First-principles data

Q: What does r2SCAN+D4 give for GeSe (Cmcm)?
A: The V/N is 27 A^3/atom.
Measurements on GeSe (Pnma) find a volume of 22.91 Å³/atom (diffraction).

Q: What does r2SCAN give for W8N12H (Cm) (no spin)?
A: The V/N is 10 A^3/atom.

Q: What does r2SCAN give for SmNiGa (Pnma)?
A: The V/N is 18 A^3/atom.

Q: What does r2SCAN+U give for orthorhombic CrVO4?
A: The V/N is 12 A^3/atom.
Experimentally, CrVO4 (Cmcm) has a volume of 11.38 Å³/atom (diffraction).

Q: What does r2SCAN give for KSrCaNF2 (P-3m1)?
A: The V/N is 18 A^3/atom.

Task: estimate the r2SCAN+rVV10 result for Zn11SnTe8Se4 (P1).
Answer: V/N 27 A^3/atom

Task: estimate the r2SCAN result for Ba2HfSnO6 (Fm-3m).
Answer: V/N 14 A^3/atom

Task: estimate the r2SCAN+U+rVV10 result for β-FeMoO4.
Answer: V/N 14 A^3/atom

Task: estimate the r2SCAN result for Li2Ca2MgSn2Te6 (R3m).
Answer: V/N 29 A^3/atom

Task: estimate the r2SCAN+rVV10 result for BaCu2SnSe4 (P3121).
Answer: V/N 26 A^3/atom
As measured, BaCu2SnSe4 (Ama2) has a volume of 26.37 Å³/atom (298 K, diffraction).

Q: What does r2SCAN+rVV10 give for Dy2NF2 (P-3m1)?
A: The V/N is 14 A^3/atom.

Task: estimate the r2SCAN result for LiSbTeO6 (P-31c).
Answer: V/N 12 A^3/atom

Q: What does r2SCAN give for K11La9H2O18 (C2/m)?
A: The V/N is 19 A^3/atom.

Task: estimate the r2SCAN result for Sc4V6C9 (Cm) (no spin).
Answer: V/N 11 A^3/atom

Q: What does r2SCAN+U give for La3Bi5O12 (I-43m)?
A: The V/N is 18 A^3/atom.

Q: What does r2SCAN give for Heusler ScCu2Ga (Fm-3m)?
A: The V/N is 14 A^3/atom.
In experiments on it, the volume is 14.59 Å³/atom (diffraction).

Task: estimate the r2SCAN result for PbSi17O36 (I-4).
Answer: V/N 15 A^3/atom

Task: estimate the r2SCAN result for MgGa2SiP4 (Pmn2_1).
Answer: V/N 21 A^3/atom

Q: What does r2SCAN give for ordered W1.5Mo1.5Te4 (R3)?
A: The V/N is 27 A^3/atom.

Task: estimate the r2SCAN result for K2Ir8BeAl5Ge2 (I4/mmm).
Answer: V/N 17 A^3/atom

Q: What does r2SCAN give for Ni2CuAl (P-3m1)?
A: The V/N is 11 A^3/atom.

Q: What does HSEsol give for NaMgZnBeScSe5 (Pm)?
A: The V/N is 21 A^3/atom.

Task: estimate the PBEsol result for K6SrSi4O12 (C2/m).
Answer: V/N 16 A^3/atom

Task: estimate the r2SCAN result for ScGa3Al2 (P4/mmm).
Answer: V/N 17 A^3/atom